formula  space group  case  method  remark  result  lab value
SnSi4C5  R3m  -  PET-OMAD-S (machine-learned potential)  -  volume 11.4 Å³/atom  -
NbTaSi4  F222  -  PET-OMat-S (machine-learned potential)  -  bulk modulus 177 GPa  -
AlInS₃  Cm, no. 8  -2% axial strain in the [010] direction  revPBE+D3(BJ)  -  calculated band gap 0.74 eV  -
beta-Si₃N₄  -  ε_biax = -1% in the (0001) plane  GGA-PBEsol  doubtful  electron effective mass 0.49 m_e  Si3N4 (amorphous): electron mass = 0.5 m_e (film, approximate value)
Al₂Zr₅C₃  R3̄m, no. 166  ε_biax = -1.6% in the (112̄0) plane  GGA-PBEsol  -  volume 15.8 Å³/atom  -
Pt₃Cs₂S₂Se₂  Fmm2, no. 42  ε_biax = +1% in the (001) plane  GGA-PBEsol  -  hole mass (harmonic mean over directions) 0.956 m_e; energy relative to the unstrained cell 1.359 meV/atom; mean in-plane stress, positive in tension 0.812 GPa  -
Al₃CuRu₄Nb₂  Amm2, no. 38  ε_biax = -0.8% in the (010) plane  DFT-LDA  -  volume 13.8 Å³/atom  -
Pt2Si  I4/mmm  at 2.5 GPa  SevenNet-l3i5 (machine-learned potential)  doubtful  volume 15.6 Å³/atom  Pt2Si (I4/mmm) at ambient pressure: volume = 15.49 Å³/atom (diffraction)
WZrSi₄  C2/m, no. 12  -  WC  -  density of states within about 0.2 eV of the Fermi level 0.313 states/eV per atom  -
CoNbTe₂  -  isolated sheet, biaxial in-plane strain ε = +1%  MACE-MPA-0 (machine-learned potential)  without LO-TO splitting  highest zone-center phonon 247 cm-1  -
GeSi₅C₆  P3m1, no. 156  -  PET-OMat-S (machine-learned potential)  -  formation energy -0.15 eV/atom  -
Cd₃Mn  P4/mmm, no. 123  -  GGA-PBEsol  -  volume 18.4 Å³/atom  -
Ta2Nb3CN4  Amm2  -  revPBE  -  density of states within about 0.2 eV of the Fermi level 0.330 states/eV per atom  -
ZrHfC₂  P4/mmm, no. 123  -  WC  -  density of states within about 0.2 eV of the Fermi level 0.145 states/eV per atom  -
Ti₂ZrN₃  I4/mmm, no. 139  ε_biax = +1% in the (001) plane  r²SCAN  -  density of states within about 0.2 eV of the Fermi level 0.387 states/eV per atom; energy relative to the unstrained cell 4.094 meV/atom; mean in-plane stress, positive in tension 6.078 GPa  -
Mg₂GeSiO₆  R3, no. 146  ε_biax = -0.5% in the (0001) plane  MACE-MPA-0 (machine-learned potential)  -  volume 9.5 Å³/atom  -